cubic Ho₃O₁₂Sb₅ (space group I-43m) | DFT-r2SCAN | modulus of rigidity 48 GPa | elastic modulus (E) 119 GPa
orthorhombic Al₃F₁₁H₄Rb₆ (space group Pmmm) | DFT-r2SCAN | crystal density 3.10 g/cm3 | signed distance to the hull of all other phases (positive above) 16 meV per atom | cohesive energy (E_coh) 4.08 eV atom⁻¹
m-B₃Ni₄ | DFT-r2SCAN | mean atomic volume 8 Å^3/atom; vs experimental value: volume 8.52 Å³/atom (diffraction)
tetragonal CFe₂LaSi₂ (space group I4/mmm), face: (0 0 1) | a learned potential, on slabs that it relaxed and DFT didn't | Wulff-averaged surface energy from slabs optimized by a machine learning interatomic potential without DFT relaxation 1.78 J/m^2 | relative area of the predominant {hkl} family on the equilibrium crystal shape (ECS), from MLIP-optimized slabs without DFT reoptimization 41 % | flatness of the Wulff polyhedron based on surface slabs relaxed only with a machine-learned force field 1 | elongation of the Wulff construction from slabs optimized with a machine learning interatomic potential but not with DFT 1.06 | sphericity of the equilibrium crystal shape from slabs relaxed with a machine-learning potential rather than DFT 0.95 | A({001})/A_total in the Wulff construction (slabs relaxed by MLIP only, not DFT) 2 %